DFT (PBEsol) gives Fe3GaC [Pm-3m] (spins ferromagnetic) a mean density of states in a window of roughly ±0.4 eV centred on E_F of 0.976 states/eV per atom, a spin polarization near the Fermi level of -37.14 % and a maximum atom-resolved spin moment of 1.127 Bohr magnetons. revPBE gives a sheet of ordered W0.5Mo0.5S1.25Se0.75 a calculated band-gap energy of 1.66 eV. SevenNet-l3i5 (machine-learned potential) predicts that Tl2TeO3 [C2/m] (remark: without LO-TO splitting) has a maximum zone-center phonon frequency (no LO-TO splitting) of 698 cm-1. DFT (PBEsol) predicts that ordered MnS0.5Te0.5 [P3m1] (remark: not the ground state) has a density ρ of 4.463 g cm⁻³, an average nearest-neighbor distance ⟨d_NN⟩ of 2.453 Å, a lattice parameter along the a axis of 4.097 Å, a c-axis lattice parameter of 6.897 Å and an average distance from the Mn site to its 4 nearest neighbors of 2.547 Å. DFT (PBEsol) predicts that NbMo3N4 [P-6m2] (P-6m2 site ordering, fraction of unlike pairs = 6%) (remark: doubtful: it includes the strain energy of another functional's geometry) has a formation energy per atom of -0.77 eV atom⁻¹. r2SCAN meta-GGA gives PbSi3C2Ge2 [P3m1] (under 12 GPa pressure) a mean density of states in a window of roughly ±0.2 eV centred on E_F of 0.170 states/eV per atom. DFT (PBEsol) predicts that ordered Cd0.5Zn0.5O [P3m1] has a lattice parameter along the a axis of 3.382 Å, a c-axis lattice parameter of 16.89 Å, a density ρ of 6.245 g cm⁻³ and an average nearest-neighbor distance ⟨d_NN⟩ of 2.033 Å. PBE+D3(BJ) gives WReS3Se [P3m1] a mean density of states in a window of roughly ±0.2 eV centred on E_F of 0.462 states/eV per atom, a spin polarization near the Fermi level of 18.93 % and a maximum atom-resolved spin moment of 0.473 Bohr magnetons. Stillinger-Weber (force field) gives Cd2ZnS2Se [Imm2] (uniaxially strained by +1% along [100]) a V/N of 24.2 Å³ per atom. PBE+D3(BJ) predicts that ordered AlSe0.75S0.25 [P3m1] ((0001)-plane biaxial strain: +3%) has a harmonic mean of the directional hole effective masses of 0.432 m_0, a total energy per atom referenced to zero strain of 14.58 meV/atom and an average of the two in-plane principal stresses (tension taken as positive) of 3.184 GPa. HSE06@PBE predicts that a sheet of ordered GeTe0.5Se0.5 has a calculated direct gap E_g,dir of 1.210 eV. GLLB-SC predicts that Mg3F2Br4 [I4/mmm] ((001)-plane biaxial strain: -1.2%) has a harmonic mean of the directional hole effective masses of 1.443 m_0. DFT (PBEsol) gives ordered RuZr0.5Ti0.5N2 [Cmmm] (under 2 GPa pressure) a magnetization M of 0.09 μB per atom. DFT (PBE) gives Ba2Ru2N3F3 [Fmm2] (uniaxially strained by -0.8% along [100]) a mean density of states in a window of roughly ±0.2 eV centred on E_F of 0.181 states/eV per atom, a total energy per atom referenced to zero strain of 0.222 meV/atom and a stress along the uniaxial loading direction (positive for tension) of -0.461 GPa. r2SCAN meta-GGA predicts that AuInSn [P3m1] has a mean density of states in a window of roughly ±0.2 eV centred on E_F of 0.421 states/eV per atom and a mean Fermi velocity ⟨v_F⟩ of 11.18 10⁵ m/s. PET-OMat-S (machine-learned potential) predicts that Hg2Re2O7 [Fd-3m] (remark: without LO-TO splitting) has a maximum zone-center phonon frequency (no LO-TO splitting) of 639 cm-1. DFT (PBE) predicts that Pb2ZrSnO6 [P4/mmm] has a calculated band-gap energy of 2.39 eV. r2SCAN meta-GGA predicts that ordered Sn0.0625Si0.25Ge0.6875 [Pm] has a formation energy per atom of 0.04 eV atom⁻¹. GLLB-SC predicts that HfO2 [C2/m] ((100) biaxial strain, ε_∥ = +1.6%, ε_⊥ = 0) has an effective mass of electrons of 2.19 m_0. DFT (PBEsol) gives Cd2HgS2Te [P3m1] a formation energy per atom of -0.42 eV atom⁻¹. DFT (PBEsol) gives Sc2CuS3Se [P-6m2] a mean density of states in a window of roughly ±0.2 eV centred on E_F of 0.428 states/eV per atom and a maximum atom-resolved spin moment of 0.000 Bohr magnetons. DFT-LDA predicts that Fe4HgPb [P-6m2] (at the lattice parameters of Ru4HgPb) has a mean density of states in a window of roughly ±0.2 eV centred on E_F of 1.137 states/eV per atom, a spin polarization near the Fermi level of -68.92 % and a maximum atom-resolved spin moment of 2.738 Bohr magnetons. Tersoff (force field) predicts that 2H-GaAs has a V/N of 22.6 Å³ per atom. Experimentally, GaAs (F-43m) has a volume of 22.59 Å³/atom (diffraction). DFT-LDA gives SiPd [I-4m2] a mean density of states in a window of roughly ±0.2 eV centred on E_F of 0.541 states/eV per atom. DFT (PBE) gives ordered Hg0.5Zn0.5S0.5Se0.5 [R3m] ((0001)-plane biaxial strain: +3%) a lattice strain perpendicular to the (0001) planes of -2.079 %. PBE+D3(BJ) predicts that MgAlSe2I [P2/m] has a compression modulus of 36 GPa. PET-OMat-S (machine-learned potential) gives TaRuN2 [P6_3/mmc] a softest optical mode frequency at q = 0 (negative if unstable) of 90.83 cm-1. DFT (PBEsol) predicts that ScGaN2 [P3m1] has a harmonic mean of the directional hole effective masses of 2.401 m_0. DFT-LDA gives Ge2SbGaTe5 [P3m1] a mean density of states in a window of roughly ±0.2 eV centred on E_F of 0.301 states/eV per atom. DFT (PBEsol) predicts that Mg4PbSi [R3m] has a mean density of states in a window of roughly ±0.2 eV centred on E_F of 0.344 states/eV per atom. LAK predicts that Zn4OsN4 [P-43m] has a calculated band-gap energy of 0.00 eV. DFT (PBEsol) gives ZnP4 [P4_12_12] (uniaxially strained by -2.4% along [100]) a harmonic mean of the directional hole effective masses of 0.559 m_0, a total energy per atom referenced to zero strain of 2.975 meV/atom and a stress along the uniaxial loading direction (positive for tension) of -2.125 GPa.